DFT results

1. face-centered cubic Zn: r2SCAN meta-GGA mass density 7.571 g/cm³, mean nearest-neighbor separation 2.727 Å, unit-cell parameter a 3.857 Å, ⟨d⟩ from the Zn site to its 12 NNs 2.727 Å [observed: Zn (hexagonal close-packed, P63/mmc): density = 7.14 g/cm³]
2. Zn2SbTe (space group Amm2), on the lattice of Cu2SbTe: r2SCAN meta-GGA electronic DOS in a window of about ±0.2 eV centered on the Fermi energy 0.378 states/eV per atom, avg. Fermi velocity vF 7.167 10⁵ m/s, direction-averaged Drude plasma frequency 5.577 eV, bulk resistivity × MFP, directional mean 15.03 10⁻¹⁶ Ω m²
3. CaNi4AsP2 (space group P4/mmm): HSE06 hybrid DFT wavenumber of the lowest-lying optical phonon at the Brillouin zone centre (negative if imaginary) 110.4 cm^-1
4. FrTl2NbS4 (space group I-42m), -0.8% uniaxial strain along [110]: TASK calculated min. direct gap 3.365 eV
5. KAlO2 (space group P41212): DFT (PBEsol) wavenumber of the lowest-lying optical phonon at the Brillouin zone centre (negative if imaginary) -44.29 cm^-1
6. Au2B (space group Pnnm): HSE06 hybrid DFT formation enthalpy 0.60 eV atom⁻¹
7. RhPSe (space group P213): HSE06 hybrid DFT calculated min. direct gap 2.155 eV
8. perovskite KZnF3 (space group Pm-3m): r2SCAN meta-GGA calculated min. direct gap 6.560 eV
9. MgNb2O6 (space group C2/m): PBEsol+U (remark: doubtful: the cells may differ in a second way, such as a distortion that only some of them made, so their differences needn't come from the stated change) average volume per atom 12.3 Å^3/atom [observed: MgNb2O6 (Pbcn): volume = 11.31 Å³/atom (diffraction)]
10. ordered Sn0.2Ge0.8S0.2Se0.8 (space group R3m): PET-OMat-S (machine-learned potential) formation enthalpy -0.26 eV atom⁻¹
11. ordered Hf0.5Zr0.5RuSb (space group P-4m2), +2.4% uniaxial strain along [110], other dimensions held: rVV10 electronic DOS in a window of about ±0.2 eV centered on the Fermi energy 1.393 states/eV per atom, E(ε) − E(0) 7.205 meV per atom, uniaxial stress σ (positive in tension) 4.344 GPa
12. Ca2AsPS6 (space group R3): HSE06+D3 average volume per atom 25.1 Å^3/atom
13. As3PS6 (space group Pm): rVV10 shear modulus (VRH average) 12.60 GPa, polycrystalline Young's modulus (Hill) 32.85 GPa, νH 0.304
14. SnGe13 (space group I-4m2): PET-OMat-S (machine-learned potential) formation enthalpy 0.02 eV atom⁻¹
15. PdNiCuSi (space group I-4m2): r2SCAN meta-GGA average volume per atom 12.0 Å^3/atom
16. GaBNAs (space group P-6m2), at 2 GPa: PBEsol+D3(BJ) (remark: doubtful: it relaxed to a cell whose proportions differ from the given one's by over 8%) average volume per atom 14.3 Å^3/atom